{"formula": "CrB-type ZrCu", "case": "+1.5% (100) biaxial strain", "xc": "DFT-PBEsol", "density of states within about 0.2 eV of the Fermi energy [states/eV per atom]": 0.970, "Fermi-surface average of vF [10⁵ m/s]": 2.395, "strain energy per atom [meV per atom]": 4.190, "avg. in-plane stress (+ = tension) [GPa]": 2.752}
{"formula": "SnSi2O6", "sg": "C2, no. 5", "case": "under an applied pressure of 6 GPa", "xc": "DFT-PBE", "cell volume per atom [A^3/atom]": 12.8}
{"formula": "Sn4SSe2Te", "sg": "Pm, no. 6", "case": "fixed Ge4SSe2Te cell", "xc": "rev-vdW-DF2", "mean nearest-neighbour distance [angstrom]": 2.717, "average Sn-site bond length (3 nearest neighbors) [angstrom]": 2.764}
{"formula": "Ni2HgP2O8", "sg": "Fddd, no. 70", "xc": "DFT-r2SCAN", "total magnetic moment per atom [μ_B/atom]": 0.00}
{"formula": "GaAl2NAs2", "sg": "P3m1, no. 156", "xc": "PET-OMat-S (machine-learned potential)", "remark": "without LO-TO splitting", "maximum zone-center phonon frequency (no LO-TO splitting) [cm⁻¹]": 662}
{"formula": "ZrHf2SSe5", "sg": "P3m1, no. 156", "case": "+1.6% (0001) biaxial strain", "xc": "PBE+D3(BJ)", "strain energy per atom [meV per atom]": 5.243, "avg. in-plane stress (+ = tension) [GPa]": 2.138}
{"formula": "SnNi2Pt", "sg": "Fm-3m, no. 225", "xc": "DFT-PBEsol", "crystal density [g/cm³]": 13.07, "mean nearest-neighbour distance [angstrom]": 2.610, "a-axis length [angstrom]": 6.028, "average Pt-site bond length (8 nearest neighbors) [angstrom]": 2.610}
{"formula": "NbK6PSe8", "sg": "R3, no. 146", "case": "fixed K6NbSbSe8 cell", "xc": "DFT-PBE", "theoretical minimum direct band gap [eV]": 1.709}
{"formula": "ordered In0.5Ga1.5O3", "sg": "R-3, no. 148", "case": "R-3 chemical order, 12% hetero-pairs", "xc": "HSE06@PBE", "theoretical E_gap [eV]": 3.74, "observed": "In0.5Ga1.5O3 (alloy): band gap 4.55 eV (film)"}
{"formula": "NiCoIrTa", "sg": "Pmmm, no. 47", "xc": "DFT-PBEsol", "lowest ω_opt(Γ) (< 0 if imaginary) [cm⁻¹]": 126.7}
{"formula": "AgLa", "sg": "Pm-3m, no. 221", "case": "fixed ScAg cell", "xc": "DFT-PBEsol", "mean nearest-neighbour distance [angstrom]": 2.928, "average La-site bond length (8 nearest neighbors) [angstrom]": 2.928}
{"formula": "NiO", "sg": "R-3m, no. 166", "xc": "DFT-PBE", "remark": "doubtful", "theoretical E_gap [eV]": 0.91, "observed": "band gap 4.0 eV (powder, O K-edge x-ray emission and absorption)"}
{"formula": "GeSi2N4", "sg": "Cc, no. 9", "case": "uniaxial ε_[010] = +1%, ε⊥ = 0", "xc": "DFT-PBE", "strain energy per atom [meV per atom]": 1.325, "uniaxial normal stress (compression negative) [GPa]": 4.327}
{"formula": "Al8TaTi3", "sg": "Imm2, no. 44", "case": "-2% (010) biaxial strain", "xc": "PET-OMat-S (machine-learned potential)", "cell volume per atom [A^3/atom]": 15.6}
{"formula": "Co", "sg": "Fm-3m", "case": "+1.5% uniaxial strain along [111]", "xc": "DFT-PBE", "total magnetic moment per atom [μ_B/atom]": 1.67, "observed": "unstrained Co (fcc, Fm-3m): saturation moment per atom 1.8 μB"}
{"formula": "alpha-cristobalite SiO2", "sg": "P41212", "xc": "PBE+D3(BJ)", "remark": "doubtful: it includes the strain energy of another functional's geometry", "enthalpy of formation [eV atom⁻¹]": -2.82, "observed": "formation enthalpy -908.35 kJ/mol (low cristobalite, 298.15 K)"}
{"formula": "ordered Mg0.75Zn0.25S", "sg": "P-6m2, no. 187", "xc": "MACE-MPA-0 (machine-learned potential)", "cell volume per atom [A^3/atom]": 21.1}
{"formula": "Ag2HN", "sg": "R3m, no. 160", "xc": "DFT-PBE", "enthalpy of formation [eV atom⁻¹]": 0.66}
{"formula": "Ti2FeMnO6", "sg": "R3, no. 146", "case": "under an applied pressure of 3 GPa", "xc": "DFT-r2SCAN", "cell volume per atom [A^3/atom]": 10.3}
{"formula": "Ga6InAlN8", "sg": "P-42m", "case": "+1% biaxial strain in the (001) plane", "xc": "PBE+D4", "cell volume per atom [A^3/atom]": 12.0}
{"formula": "ordered HfS0.6Se1.4", "sg": "P3m1, no. 156", "xc": "DFT (LDA)", "enthalpy of formation [eV atom⁻¹]": -1.44}
{"formula": "WMoS2Se2", "sg": "P-6m2", "case": "+3% biaxial strain in the (0001) plane", "xc": "PET-OMat-S+D3(BJ) (machine-learned potential)", "strain energy per atom [meV per atom]": 24.69, "avg. in-plane stress (+ = tension) [GPa]": 6.807}
{"formula": "Na2H3CO4F", "sg": "P2_1/m, no. 11", "case": "(010) plane strained biaxially by +2%, remaining dimensions unchanged", "xc": "PBE+D3(BJ)", "theoretical E_gap [eV]": 5.13}
{"formula": "ordered Sn0.5Ge0.5O", "sg": "Pmn2_1, no. 31", "xc": "DFT (LDA)", "remark": "doubtful: it includes the strain energy of another functional's geometry", "enthalpy of formation [eV atom⁻¹]": -1.35}
{"formula": "ordered Mg0.25Zn0.75O", "sg": "Cm, no. 8", "xc": "DFT-r2SCAN", "theoretical E_gap [eV]": 1.81, "observed": "Mg0.25Zn0.75O (alloy, wurtzite, P63mc): band gap 3.8 eV (film, 300 K, optical absorption)"}
{"formula": "PtIrMo4Nb2", "sg": "Pm, no. 6", "case": "uniaxial strain ε = +1.6% along [010]", "xc": "PW91", "theoretical E_gap [eV]": 0.00}
{"formula": "TiScLa2O6", "sg": "P4/mmm, no. 123", "xc": "DFT-PBEsol", "remark": "doubtful: it includes the strain energy of another functional's geometry", "enthalpy of formation [eV atom⁻¹]": -3.48}
{"formula": "Cu", "xc": "GFN1-xTB (tight binding)", "cell volume per atom [A^3/atom]": 14.0, "observed": "volume 11.49 Å³/atom (180 K, diffraction)"}
{"formula": "Hf2Ti3N5", "sg": "C2/m", "case": "+1.5% uniaxial strain along [001]", "xc": "DFT-r2SCAN", "a-axis length [angstrom]": 10.24, "lattice constant b [angstrom]": 3.081, "cell length c [angstrom]": 7.662, "crystal density [g/cm³]": 9.013, "mean nearest-neighbour distance [angstrom]": 2.123, "distance from hafnium to the closest atom in its first coordination shell [angstrom]": 2.142}
{"formula": "Mo2As2O", "sg": "R-3m", "xc": "LAK", "cell volume per atom [A^3/atom]": 20.8}
{"formula": "HfZrSi2N4O2", "sg": "P1", "xc": "DFT-PBE", "hole effective mass (harmonic mean over directions) [m₀]": 1.421}
{"formula": "CdSbS2Br", "sg": "C2/m, no. 12", "case": "uniaxial strain ε = -3% along [100]", "xc": "DFT-PBEsol", "lowest ω_opt(Γ) (< 0 if imaginary) [cm⁻¹]": 34.52, "orientationally averaged electronic relative permittivity εr,∞": 9.288, "long-wavelength refractive index n∞ averaged over polarisation directions": 3.048}